r2SCAN+D3(BJ) gives a freestanding sheet of In₄S₂Se₃Te (space group Pm) (2 layers) (remark: doubtful) an E_vac − E_CBM of 5.92 eV. HSE06 gives P substituting for O in BaLu2O4 (space group I41/amd) (1 in 16) a ΔE_sub of 6.07 eV. r²SCAN predicts that Y₂PTe (11-20) (space group R-3m) (6.1 Å film) has an E_surf of 1.20 J m⁻². HSE06 gives Bi₂Ge₂O₇ (space group C2/m) a volume per atom of 14.9 Å³ per atom. r2SCAN+rVV10 gives a neutral nitrogen vacancy defect (6-fold site) in Ca₃MnN₃ (calcium manganese nitride) (space group Cmcm) (56-atom cell) (remark: doubtful) a net spin magnetisation per cell of 0.994 μ_B. evGW0@r2SCAN predicts that a freestanding sheet of GeBiTe₃ (space group P-31m) (1 layer) has a calculated direct gap Eg,dir of 2.669 eV. HSE06 predicts that Pb₆STe₂Se₃ (space group C2/m) has an average distance between Te and its 6 nearest neighbours of 3.222 Å and an average distance between Se and its 6 nearest neighbours of 3.100 Å. r2SCAN+rVV10 predicts that Mg substituting for Ag in AgC2N3 (space group Pnma) (1 in 8) (remark: doubtful: it relaxed to a cell whose proportions differ from the given one's by over 8%) has a net spin magnetisation per cell of 1 μ_B and a largest single-site spin moment (m_max) of 0.056 μ_B. r²SCAN predicts that Pb₃SnSeTe₃ (space group Pmm2) has a calculated widest band gap in the vicinity of the Fermi level of 0.504 eV and a calculated E_gap (HOMO-LUMO) of 0.504 eV. HSE06 gives silicon replacing germanium in alpha-GeSe (1 in 16) a calculated widest band gap in the vicinity of the Fermi level of 1.325 eV and a calculated E_gap (HOMO-LUMO) of 1.325 eV. In the lab, undoped GeSe (Pnma) shows a band gap of 1.0 eV (single crystal, optical absorption). GGA-PBEsol predicts that hexagonal close-packed Sn (11-20) (10.1 Å film) has a mean nearest-neighbour distance of 3.151 Å, a film thickness (nucleus to nucleus) of 7.831 Å and a minimum interatomic distance of 3.089 Å. optB86b-vdW gives IrBi₂O₆ (iridium bismuth oxide) (space group Pc) an average DOS within approximately ±0.4 eV of the Fermi level of 0.517 states/eV per atom. r²SCAN gives the (100) surface of MgIrP (space group Pnma) (9.5 Å film) an electron work function of 4.43 eV. HSE12 predicts that the (010) surface of NaHgSe (space group C2/m) (10.7 Å film) has an IP of 5.44 eV. rev-vdW-DF2 predicts that intermetallic Sr₂IrAuIn₄ (space group Amm2) has an average DOS within approximately ±0.4 eV of the Fermi level of 0.500 states/eV per atom. r²SCAN gives Na2Nb2Se3Te (space group Cm) (remark: doubtful) an electron effective mass of 0.54 m0. rev-vdW-DF2 predicts that intermetallic ZnGaBi (space group F-43m) (remark: doubtful: it includes the strain energy of another functional's geometry) has a heat of formation of 0.11 eV atom⁻¹. r²SCAN gives tantalum replacing aluminum (site 5 of 5) in intermetallic TiAl₃ (space group I4/mmm) (8.33% Ta) an average DOS within approximately ±0.4 eV of the Fermi level of 0.414 states/eV per atom. optB86b-vdW predicts that Sr₂AlGeAs (100) (space group P2₁/m) (14.6 Å film) has an E_vac − E_CBM of 3.13 eV. r²SCAN gives manganese replacing cobalt in intermetallic Sc₃Co₂Ga (space group P4/mmm) (1 in 8) an average DOS within approximately ±0.4 eV of the Fermi level of 0.509 states/eV per atom, a spin polarisation near the Fermi level of 2.34 % and a largest single-site spin moment (m_max) of 3.437 μ_B. HSE06 gives Ca3Pd2 (space group R-3) an average DOS within approximately ±0.4 eV of the Fermi level of 0.366 states/eV per atom. r²SCAN predicts that a neutral silicon vacancy defect (next to 3 Mo, 6 Si, 2 Ti and 1 Zr) in ZrTiMo₂Si₄ (zirconium titanium molybdenum silicide) (space group Pmm2) (32-atom cell) has an average nearest-neighbor outward relaxation at the defect site of -0.016 Å and a maximum host-atom displacement Δr_max of 0.359 Å. GGA-PBEsol predicts that SrBa₂PbTe₄ (strontium barium lead telluride) (space group P2/m) has an electron effective mass of 0.39 m0. PET-MAD-S 1.6+D3(BJ) (machine-learned potential) gives LaY₃Cu₄S₄Te₄ (space group P1) a polycrystalline transverse sound velocity of 2.103 km s⁻¹ and a Debye temperature derived from elastic moduli of 251.3 K. HSE06 gives K3CaHP2O8 (space group C2/m) a calculated widest band gap in the vicinity of the Fermi level of 6.851 eV and a calculated E_gap (HOMO-LUMO) of 6.851 eV. optPBE-vdW gives a neutral nitrogen interstitial in In₇Te (indium telluride) (space group Fm-3m) (32-atom cell, Te-rich) (remark: doubtful: it includes the strain energy of another functional's geometry) an energy of formation of 1.92 eV. GGA-PBEsol gives the (010) surface plane of HfO₂ (hafnium oxide) (space group Pbcn) (11.4 Å film) an E_vac − E_CBM of 2.86 eV. In the lab, HfO2 (phase not stated) shows an electron affinity of 2.5 eV. HSE06 gives the (010) surface plane of Cs₂TlAs (cesium thallium arsenide) (space group Amm2) (11.2 Å film) a mean nearest-neighbour distance of 3.150 Å, a film thickness (nucleus to nucleus) of 9.197 Å and a minimum interatomic distance of 2.798 Å. r²SCAN gives a neutral Pt vacancy (site 3 of 4) in ZrTi3Pt4Si4 (space group Pm) (24-atom cell) an average nearest-neighbor outward relaxation at the defect site of -0.099 Å and a maximum host-atom displacement Δr_max of 0.109 Å. HSE06 gives a (001) thin film of intermetallic Co₅Ni₂ (about 11 Å thick ({210} on the underlying cubic axes), with Cu for the outermost Co) (remark: doubtful: the run may have ended in a false, metastable or unconverged electronic or spin state) an average DOS within approximately ±0.2 eV of the Fermi level of 0.176 states/eV per atom, a spin polarisation near the Fermi level of 22.67 % and a largest single-site spin moment (m_max) of 2.110 μ_B. r2SCAN+D4 gives the (100) surface of KIO2F2 (space group Pca21) (12.4 Å film) an IP of 6.46 eV. vdW-DF2 gives TaW₂MoN₄ (tantalum tungsten molybdenum nitride) (space group P-6m2) (remark: doubtful: it includes the strain energy of another functional's geometry) a heat of formation of -0.29 eV atom⁻¹.